Computed values

Task: estimate the WC result for monoclinic ordered Hf$_{0.5}$Zr$_{0.5}$O$_2$ (P2$_1$/c, No. 14).
Answer: calculated direct band gap 3.700 eV

Q: What does GW (G₀W₀@PBE) give for trigonal LaAlInN$_3$ (P3m1, No. 156) (on the lattice of YAlInN3)?
A: The calculated direct band gap is 0.794 eV.

Q: What does PBEsol give for cubic NaLiO (F$\bar{4}$3m, No. 216)?
A: The calculated direct band gap is 2.961 eV.

When unstrained InGaO3 (β-Ga2O3 type, C2/m) is measured, the band gap is 3.3 eV (approximate).
Q: What does HSE03 give for monoclinic InGaO$_3$ (Cm, No. 8) (-3.6% uniaxial strain along [010])?
A: The calculated direct band gap is 2.689 eV.

Q: What does LDA give for hexagonal RbGaSiO$_4$ (P6$_3$, No. 173)?
A: The calculated direct band gap is 3.722 eV.

Q: What does HSE06 give for an isolated sheet of Sc2SSeTe?
A: The calculated direct band gap is 2.288 eV.

Task: estimate the r2SCAN result for LiAgTaNbO6 (C2).
Answer: calculated direct band gap 3.000 eV

Task: estimate the PBE result for GeSnO2 (P4/nmm).
Answer: calculated direct band gap 1.969 eV

Task: estimate the HSE06@PBE result for KNbF6 (P42/mcm).
Answer: calculated direct band gap 8.244 eV

Q: What does rSCAN give for orthorhombic SrCaTi$_2$O$_6$ (Imm2, No. 44)?
A: The calculated direct band gap is 2.705 eV.

Task: estimate the PBE0 result for Cu2GaAlO4 (P-3m1) (+1% biaxial strain in the (0001) plane).
Answer: calculated direct band gap 4.724 eV

As measured, unstrained NaBr (NaCl structure, Fm-3m) has a band gap of 7.5 eV (approximate value).
Q: What does HSE03 give for cubic NaBr (Fm$\bar{3}$m, No. 225) (on the lattice of AgBr)?
A: The calculated direct band gap is 5.668 eV.

Task: estimate the PBE result for orthorhombic W$_2$MoO$_9$ (Cmmm, No. 65).
Answer: calculated direct band gap 1.018 eV

Task: estimate the LDA result for tetragonal Sn$_5$S$_2$SeTe$_2$ (I4mm, No. 107) (at 3 GPa) (remark: doubtful: the gap is so narrow that the bands may be crossed or inverted).
Answer: calculated direct band gap 0.191 eV

Measurements on BiTeCl (P63mc) find a band gap of 0.77 eV (an absorption edge that doping may raise slightly, at 5 K, by infrared transmission, on thin flakes).
Task: estimate the HSE06@PBE result for BiTeCl (P63mc) (+1.5% biaxial strain in the (0001) plane).
Answer: calculated direct band gap 1.576 eV

Task: estimate the LDA (VWN) result for tetragonal SiGe$_2$N$_4$ (I$\bar{4}$2d, No. 122).
Answer: calculated direct band gap 2.688 eV